Calculated properties

crystal & symmetry & theory & volume [Å³/atom] & expt. \\
\hline
hexagonal GaBNAs & P-6m2, #187 & PET-OMAD-S+D3(BJ) (machine-learned potential) & 15.1 & - \\
NaCl-type SnSb & - & PET-OMAD-S (machine-learned potential) & 28.1 & volume 28.79 Å³/atom (diffraction) \\